Computed values

| Compound | Space group | System | Functional | Remark | Result | measured |
|---|---|---|---|---|---|---|
| YLa3Se4 | Pm-3m | - | PET-OMAD-S (machine-learned potential) | - | volume 26.3 Å³ per atom | - |
| MoNbSe2Te2 | P-6m2 | bismuth on the tellurium site (BiTe), 1 of 8 replaced | LDA | doubtful: it includes the strain energy of another functional's geometry | substitution energy 0.54 eV | - |
| AlGaN2 | P-4m2 | neutral N vacancy (next to 2 Al and 2 Ga), 32-atom cell, from the pure elements | r2SCAN+D3(BJ)-ATM | - | formation energy 5.19 eV | - |
| Mg5S4Te | I-4m2 | - | PBEsol | - | volume 24.4 Å³ per atom | - |
| Ni2Fe (100) | I4/mmm | slab thickness = 3.8 Å | PBE | - | work function 4.31 eV | - |
| Cd | Fm-3m | - | rSCAN | - | volume 21.9 Å³ per atom | Cd (P63/mmc): volume 21.59 Å³/atom (diffraction) |
| ReMoS4 | Cm | - | PBE | doubtful: it includes the strain energy of another functional's geometry | formation energy -0.58 eV per atom | - |
| ZnAlInO4 (11-20) | R3m | slab thickness = 6.6 Å | HSEsol | - | electron affinity 4.10 eV | - |
| Al4GaSb5 (100) | Imm2 | slab thickness = 8.7 Å | r2SCAN | - | electron affinity 4.05 eV | - |
| AuCrV2O7 | C2 | - | PBEsol | - | largest spin moment on one atom 2.157 μB | - |
| YAl3N4 | P3m1 | S substituting for N (site 2 of 4), 1 in 16 | PBE | - | substitution energy 2.17 eV | - |
| TiZrO4 | C2/m | antimony on the titanium site (SbTi), 1 of 6 replaced | SevenNet-0 (machine-learned potential) | - | substitution energy 5.33 eV | - |
| GaInS3 | R3c | - | PBEsol | without LO-TO splitting | highest zone-center phonon frequency 356 cm⁻¹ | - |
| Y3Sc4N7 | C2/m | neutral fluorine at an interstitial site (F_i), relative to the pure elements, supercell of 42 atoms | PBEsol | - | formation energy -0.52 eV | - |
| GaAl4As5 | Imm2 | (010) surface, 10.1 Å film | rSCAN | - | electron affinity 4.48 eV | - |
| ZrMoN2 | P-6m2 | (11-20) surface, 5.9 Å film | PBEsol | - | density of states within about 0.2 eV of the Fermi level 0.680 states/eV per atom | - |